First-principles data

1. Au5 H1 I4 (I4/mmm), lattice fixed to that of Au5HBr4: PBE+D3(BJ) D(E) averaged from about 0.2 eV below to about 0.2 eV above EF 0.097 states/eV per atom
2. Mo1 Nb1 S6 W1 (Cm), under biaxial strain of -1.5% in the (010) plane: r2SCAN+D3(BJ) D(E) averaged from about 0.2 eV below to about 0.2 eV above EF 0.308 states/eV per atom, ΔE vs. the undeformed cell 4.087 meV atom⁻¹, average of the two in-plane principal stresses (tension taken as positive) -2.268 GPa
3. AgAu2Sn (R3m): GGA-PBE D(E) averaged from about 0.2 eV below to about 0.2 eV above EF 0.243 states/eV per atom
4. CsCl-type LiAu: GGA-PBE D(E) averaged from about 0.2 eV below to about 0.2 eV above EF 0.244 states/eV per atom, average Fermi velocity 10.93 10⁵ m/s
5. Co1 Ge1 Ni1 Si1 (Pm): r²SCAN D(E) averaged from about 0.2 eV below to about 0.2 eV above EF 0.328 states/eV per atom
6. Si6 Ta1 Ti1 V1 (P2), under biaxial strain of +2% in the (100) plane: r²SCAN D(E) averaged from about 0.2 eV below to about 0.2 eV above EF 0.297 states/eV per atom, average of the two in-plane principal stresses (tension taken as positive) 8.533 GPa
7. rock salt YSb (Fm-3m), lattice fixed to that of YBi: r²SCAN D(E) averaged from about 0.2 eV below to about 0.2 eV above EF 0.102 states/eV per atom
8. hcp Cu, under biaxial strain of +0.75% in the (10-10) plane: LDA (VWN) D(E) averaged from about 0.2 eV below to about 0.2 eV above EF 0.326 states/eV per atom, average Fermi velocity 9.681 10⁵ m/s
9. Ca2AgIn (Amm2): GGA-PBE D(E) averaged from about 0.2 eV below to about 0.2 eV above EF 0.842 states/eV per atom, average Fermi velocity 3.932 10⁵ m/s
10. C1 Sn1 Ti1 V1 (Pmm2), pressurized to 10 GPa: r²SCAN D(E) averaged from about 0.2 eV below to about 0.2 eV above EF 0.698 states/eV per atom
11. Al4 La1 (I4/mmm): r²SCAN D(E) averaged from about 0.2 eV below to about 0.2 eV above EF 0.483 states/eV per atom
12. Mo1 Re1 S4 (P-6m2): GGA-PBE D(E) averaged from about 0.2 eV below to about 0.2 eV above EF 0.554 states/eV per atom, spin polarization ratio near the Fermi energy 14.71 %, largest on-site spin moment 0.323 μ_B
13. Be3In (P-6m2): revPBE D(E) averaged from about 0.2 eV below to about 0.2 eV above EF 0.292 states/eV per atom, average Fermi velocity 7.952 10⁵ m/s
14. Ca1 Mn2 Se3 (P-3m1): GGA-PBEsol (remark: not the ground state) D(E) averaged from about 0.2 eV below to about 0.2 eV above EF 0.340 states/eV per atom, spin polarization ratio near the Fermi energy 27.83 %, largest on-site spin moment 4.163 μ_B
15. Pt2GeSi (Pmc21): revTPSS D(E) averaged from about 0.2 eV below to about 0.2 eV above EF 0.230 states/eV per atom
16. Ge2C3 (R3m): LDA D(E) averaged from about 0.2 eV below to about 0.2 eV above EF 0.130 states/eV per atom
17. H3 Mg1 Sn1 (Cmcm), pressurized to 2 GPa: GGA-PBEsol D(E) averaged from about 0.2 eV below to about 0.2 eV above EF 0.169 states/eV per atom
18. VTiSi2 (P21/m): GGA-PBEsol D(E) averaged from about 0.2 eV below to about 0.2 eV above EF 0.682 states/eV per atom
19. S3 Te1 Ti2 (P3m1), under biaxial strain of +1% in the (0001) plane: PBE+D3(BJ) D(E) averaged from about 0.2 eV below to about 0.2 eV above EF 0.629 states/eV per atom, ΔE vs. the undeformed cell 1.548 meV atom⁻¹, average of the two in-plane principal stresses (tension taken as positive) 1.408 GPa
20. PtPdGe2 (Pmc21): revTPSS D(E) averaged from about 0.2 eV below to about 0.2 eV above EF 0.260 states/eV per atom
21. FeCoMnNi (P4mm): LDA D(E) averaged from about 0.2 eV below to about 0.2 eV above EF 1.030 states/eV per atom, spin polarization ratio near the Fermi energy -58.99 %, largest on-site spin moment 3.183 μ_B
22. YCo5 (P6/mmm), -1.5% biaxial strain in the (0001) plane: vdW-DF-C09 D(E) averaged from about 0.2 eV below to about 0.2 eV above EF 1.629 states/eV per atom, spin polarization ratio near the Fermi energy -66.63 %, largest on-site spin moment 1.337 μ_B; vs measured: unstrained YCo5 (P6/mmm): ordered moment 1.72 μB (for Co, polarized neutron diffraction)
23. Gd2 In2 Li1 Zn1 (P-6m2): GGA-PBE D(E) averaged from about 0.2 eV below to about 0.2 eV above EF 0.735 states/eV per atom, spin polarization ratio near the Fermi energy -18.16 %, largest on-site spin moment 6.922 μ_B
24. PdNiGeSi (Pm), +1.5% biaxial strain in the (001) plane: r²SCAN D(E) averaged from about 0.2 eV below to about 0.2 eV above EF 0.238 states/eV per atom
25. Hg3Te2S (P-3m1): r²SCAN (remark: doubtful) D(E) averaged from about 0.2 eV below to about 0.2 eV above EF 0.441 states/eV per atom
26. Au1 Ga1 O2 (P4/mmm), lattice fixed to that of AuInO2: r²SCAN D(E) averaged from about 0.2 eV below to about 0.2 eV above EF 0.366 states/eV per atom, average Fermi velocity 2.643 10⁵ m/s
27. Al1 Au1 Te2 (P3m1), under biaxial strain of -3.6% in the (0001) plane: optB88-vdW D(E) averaged from about 0.2 eV below to about 0.2 eV above EF 0.264 states/eV per atom, average Fermi velocity 2.861 10⁵ m/s, ΔE vs. the undeformed cell 13.38 meV atom⁻¹, average of the two in-plane principal stresses (tension taken as positive) -1.736 GPa
28. O5 Ti1 W1 (Amm2): r²SCAN D(E) averaged from about 0.2 eV below to about 0.2 eV above EF 0.051 states/eV per atom
29. Mo1 W1 (P4/mmm), lattice fixed to that of WRu: LDA D(E) averaged from about 0.2 eV below to about 0.2 eV above EF 1.117 states/eV per atom, average Fermi velocity 5.127 10⁵ m/s
30. zinc blende MoN: GGA-PBEsol D(E) averaged from about 0.2 eV below to about 0.2 eV above EF 1.030 states/eV per atom, average Fermi velocity 3.880 10⁵ m/s, ΔE relative to the WC-type structure 323.3 meV atom⁻¹
31. Mo1 N3 Ta1 W1 (R3), under biaxial strain of +1.5% in the (0001) plane: GGA-PBE D(E) averaged from about 0.2 eV below to about 0.2 eV above EF 0.518 states/eV per atom, ΔE vs. the undeformed cell 9.537 meV atom⁻¹, average of the two in-plane principal stresses (tension taken as positive) 9.424 GPa
32. anti-CdI2-type Ti2O (P-3m1), at 2 GPa: LAK D(E) averaged from about 0.2 eV below to about 0.2 eV above EF 0.315 states/eV per atom, average Fermi velocity 4.195 10⁵ m/s